BiSb (bismuth antimonide) (space group R3m) | PBEsol (remark: without LO-TO splitting) | highest zone-center phonon frequency 115 cm⁻¹
Nb2S5 (space group I4/mmm) | SevenNet-l3i5 (machine-learned potential) (remark: without LO-TO splitting) | highest zone-center phonon frequency 481 cm⁻¹
SiIn (space group Fm-3m) | PBE (remark: without LO-TO splitting) | highest zone-center phonon frequency 199 cm⁻¹
cotunnite-type cadmium difluoride | PBE (remark: without LO-TO splitting) | highest zone-center phonon frequency 373 cm⁻¹ [observed: CdF2 (Fm-3m): highest zone-centre phonon 315 cm⁻¹ (300 K, Raman scattering)]
hcp zinc metal | vdW-DF (remark: without LO-TO splitting) | highest zone-center phonon frequency 227 cm⁻¹ [observed: highest zone-centre phonon 4.57 THz (hcp, 80 K, Γ3+ mode)]
VRuSi (space group F-43m) | PBE (remark: without LO-TO splitting) | highest zone-center phonon frequency 276 cm⁻¹
PbNbO3 (space group I4/m) | SevenNet-l3i5 (machine-learned potential) (remark: doubtful: it relaxed to a cell whose proportions differ from the given one's by over 8%; without LO-TO splitting) | highest zone-center phonon frequency 693 cm⁻¹
Fe2Pt3MnNi2 (space group Pmm2) | SevenNet-0 (machine-learned potential) (remark: not the ground state; without LO-TO splitting) | highest zone-center phonon frequency 199 cm⁻¹
Au2ZnO4 (space group I41/amd) | revPBE+D3(BJ) (remark: without LO-TO splitting) | highest zone-center phonon frequency 637 cm⁻¹
HgZnTe2 (space group P-4m2), +3% biaxial (110) strain at constant perpendicular cell length | PBE (remark: without LO-TO splitting) | highest zone-center phonon frequency 151 cm⁻¹
Al4P3As (space group Amm2) | GFN1-xTB (tight binding) (remark: without LO-TO splitting) | highest zone-center phonon frequency 385 cm⁻¹
NiIn3 (space group Pm-3m) | PET-OMat-S (machine-learned potential) (remark: without LO-TO splitting) | highest zone-center phonon frequency 152 cm⁻¹
LiO (dilithium peroxide) (space group P-62m) | PBEsol (remark: without LO-TO splitting) | highest zone-center phonon frequency 899 cm⁻¹ [observed: LiO (P63/mmc): highest zone-centre phonon 790 cm⁻¹ (powder, Raman)]
LuYO3 (space group P3m1) | PBEsol (remark: without LO-TO splitting) | highest zone-center phonon frequency 524 cm⁻¹
WMoN2 (space group P-3m1) | SevenNet-l3i5 (machine-learned potential) (remark: without LO-TO splitting) | highest zone-center phonon frequency 442 cm⁻¹
PbBi6S10 (space group R-3m) | PET-OMat-S+D3(BJ) (machine-learned potential) (remark: without LO-TO splitting) | highest zone-center phonon frequency 264 cm⁻¹